| Crystal | Space group | System | Method | Result | experiment |
|---|---|---|---|---|---|
| barium trisulfide (BaS$_{3}$) | P$\bar{4}$2$_{1}$m | - | derived from diffusion Monte Carlo on cohesion (with LDA's fixed nodes) and from the RPA on formation and cohesion (on r2SCAN's orbitals) | amount by which the random phase approximation underestimates the cohesive energy 0.18 eV per atom | - |
| CaRu2Ga3 | Cmcm | (010) surface | r²SCAN | γ$_{surf}$ 1.23 J m-2 | - |
| silver copper fluoride AgCu$_{2}$F$_{6}$ | C2/m | - | r2SCAN+U | bulk modulus 67 GPa | - |
| AgPSe$_{3}$ | C2/m | - | HSE06 | computed electronic band gap 1.55 eV | - |
| CaMgSi | Pnma | (112) surface | r²SCAN | γ$_{surf}$ 0.95 J m-2 | - |
| magnesium chromium arsenide MgCrAs | Amm2 | - | r²SCAN | V/N 17.5 A^3/atom | - |
| Sr$_{2}$SiO$_{3}$Cl$_{2}$ | I4/m | - | r²SCAN | magnetization M 0.00 μ_B/atom | - |
| defect chalcopyrite cadmium gallium selenide | - | - | r2SCAN+rVV10 | bulk modulus 41 GPa | bulk modulus 42 GPa (defect chalcopyrite, high-pressure X-ray diffraction) |
| hafnium zirconium carbide HfZr$_{3}$C$_{2}$ | P$\bar{3}$m1 | - | GGA-PBEsol | enthalpy of formation -0.65 eV per atom | - |
| Np-Co-Pt compound NpCoPt | Imma | - | r²SCAN | largest local moment 3.85 μ_B; saturation magnetization 0.65 T; absolute DOS spin polarization at E$_{F}$ 83 %; energy change from FM to the most stable non-FM ordering -52 meV per magnetic atom | - |
| Ba10Cu5O17 | P-1 | - | r²SCAN | enthalpy of formation -2.09 eV per atom | - |
| lanthanum nickel antimonide La$_{2}$Ni$_{3}$Sb$_{4}$ | P$\bar{4}$m2 | - | r²SCAN | V/N 22.5 A^3/atom | - |